DFT results

| crystal | symmetry | system | functional | computed energy band gap [eV] | measured |
|---|---|---|---|---|---|
| ScGaN2 | R-3m | +1% biaxial strain in the (0001) plane | WC | 1.40 | - |
| rock-salt MgO | - | - | GW (G0W0 from PBE) | 6.85 | band gap 7.77 eV |
| As2CCa2Sc2 | No. 187 | +2.4% uniaxial strain along [0001] | DFT (PBE) | 0.00 | - |
| MgTi2O5 | Cmc21 | - | BLYP | 2.75 | MgTi2O5 (alloy, Cmcm): band gap 3.4 eV |
| KLuS2 | No. 166 | - | PBE0 | 4.13 | optical gap 4.03 eV (at room temperature, by photoluminescence excitation, on Eu-doped single-crystalline platelets) |
| BaCaF4 | No. 166 | - | DFT (PBEsol) | 6.44 | - |
| As2O5 | No. 43 | - | DFT (PBEsol) | 2.15 | - |
| NbO4V | No. 44 | - | DFT (PBE) | 0.00 | - |
| LaB6 | Pm-3m | -0.75% uniaxial strain along [001] | r2SCAN meta-GGA | 0.00 | - |
| LiF | Fm-3m | +1% biaxial strain in the (001) plane, other dimensions held | HSE06@PBE | 10.84 | unstrained LiF (Fm-3m): optical gap 12.61 eV (at an unstated temperature) |
| Ge2MgO5Ti | No. 156 | at 0.5 GPa | DFT (PBE) | 0.28 | - |
| InSe | - | 2D slab, +1.6% uniaxial strain in its plane, at right angles to a shortest lattice vector | HSE06@PBE | 1.88 | - |
| SeTe7W4 | No. 6 | - | PBE0@PBE | 1.76 | - |
| SeZn | No. 129 | +3% biaxial strain in the (001) plane | GW (G0W0 from LDA) | 1.86 | unstrained SeZn (F-43m): band gap 2.58 eV (298 K) |
| Pb2SeTe | No. 166 | - | HSE06@PBE | 0.78 | PbSe0.5Te0.5 (alloy, Fm-3m): band gap 0.3 eV (300 K, optical gap) |
| GeO8Si3 | No. 12 | - | DFT-LDA | 3.68 | - |
| η-N3Ta2 | - | - | DFT (PBEsol) | 0.00 | - |
| InAl3O6 | R3 | +0.75% biaxial strain in the (10-10) plane | DFT (PBE) | 3.43 | - |
| Ag3Co3Sn2 | No. 160 | - | RPBE | 0.00 | - |
| CMo4N5Ta2 | No. 156 | +2% biaxial strain in the (0001) plane | DFT-LDA | 0.00 | - |
| O2SnZn | No. 160 | - | r2SCAN meta-GGA | 0.00 | - |
| As2CrRu | No. 26 | - | DFT (PBEsol) | 0.00 | - |
| PAsO4 | Pnma | -2.4% biaxial strain in the (001) plane, other dimensions held | PBE+rVV10L | 4.62 | - |
| ellisite (Tl3AsS3) | R3m | - | HSEsol | 1.59 | - |
| Hf2N2O | No. 3 | - | HSE06@PBE | 3.32 | - |
| S2SnZn | No. 160 | on the lattice of SnZnSe2 | HSE06@PBE | 1.60 | - |
| BiLi4O12TaV2 | No. 146 | +2.4% biaxial strain in the (0001) plane | r2SCANh | 2.52 | - |
| Ga3InN4 | No. 186 | +1.12% shear strain between [1-100] and [0001] | PBE0@PBE | 2.93 | In0.25Ga0.75N (alloy, wurtzite, P63mc): band gap 2.71 eV (film, spectroscopic ellipsometry) |
| K6S4Zn | No. 186 | on the lattice of K6ZnSe4 | HSE06@PBE | 2.72 | - |
| rock-salt ScN | Fm-3m | - | rSCAN | 0.36 | band gap 0.9 eV |
| PtSe2 | - | 2D slab, +3% biaxial strain in its plane | r2SCAN meta-GGA | 1.42 | - |
| Cu2Mo2NiRu3 | No. 21 | on the lattice of Ru3Co2NiCu2 | WC | 0.00 | - |